Computed values

At the PBEsol level, trigonal SnO₂ (space group P3₁21) shows a cell volume per atom of 16.4 Å³ per atom. Experiment gives SnO2 (P42/mnm) a volume of 11.91 Å³/atom (diffraction).